Simulation summary

Calculations on ilmenite-type ZnSiO3 (-1% biaxial strain in the (10-10) plane) with HSE06 yield a theoretical E_g^dir of 6.249 eV, a strain energy of 2.425 meV atom⁻¹ and a mean in-plane stress (negative in compression) of -4.100 GPa.

With PBE, we obtain for tetragonal Tm-Co-In-Sn compound TmCo2InSn (space group P4/nmm, No. 129) an atomic volume of 19.0 Å^3/atom.

With r²SCAN, we obtain for orthorhombic titanium tantalum molybdenum germanide (Ti2TaMoGe2) (space group Pmc2_1, No. 26) an enthalpy of formation of -0.56 eV atom⁻¹.

With LDA, we obtain for orthorhombic Zr2BiScBa2O9 (space group Cmmm, No. 65) an electron effective mass of 0.68 m0.

Calculations on tetragonal ordered Al0.25In0.5Ga0.25N (space group I-4, No. 82) with PBEsol yield a strong-absorption onset (α = 10 μm⁻¹) of 2.508 eV, a R(589 nm) of 21.49 %, an index of refraction n for 589 nm light of 2.673, an optical extinction coefficient at a wavelength of 589 nm of 0.357, an index of refraction n for 193 nm light of 2.358 and an optical extinction coefficient at a wavelength of 193 nm of 1.496.

With HSE06, we obtain for tetragonal SiO2 (space group I4_1/amd, No. 141) an atomic volume of 8.5 Å^3/atom. Experimentally, SiO2 (P3221) has a volume of 12.56 Å³/atom (diffraction).

With HSEsol, we obtain for tetragonal lead sulfide (PbS) (space group I4/mmm, No. 139) a theoretical bandgap of 0.75 eV. When PbS (Fm-3m) is measured, the band gap is 0.41 eV (direct).

With HISS, we obtain for rhombohedral copper chromium tantalum sulfide (Cu2Cr3TaS8) (space group R-3m, No. 166) (spins 120° order) (remark: doubtful) a theoretical E_g^dir of 0.492 eV.

With PBEsol, we obtain for rhombohedral Ba2SbBr (space group R-3m, No. 166) (remark: doubtful: two programs disagree under PBEsol) an atomic volume of 40.5 Å^3/atom.

Calculations on trigonal PbGeSi (space group P-3m1, No. 164) with HSE06 (remark: doubtful) yield a DOS within ~0.2 eV of E_F of 0.330 states/eV per atom.

Calculations on orthorhombic cesium potassium rubidium oxide (Cs3KRb2O6) (space group Imm2, No. 44) (+2.4% biaxial strain in the (001) plane, other dimensions held) with HSE06 yield an electron effective mass of 0.69 m0.

With r²SCAN, we obtain for monoclinic Co-Pt-Cu compound Co3Pt3Cu (space group Cm, No. 8) (+6.75% shear strain between [001] and [010]) a magnetization M of 0.98 Bohr magnetons per atom.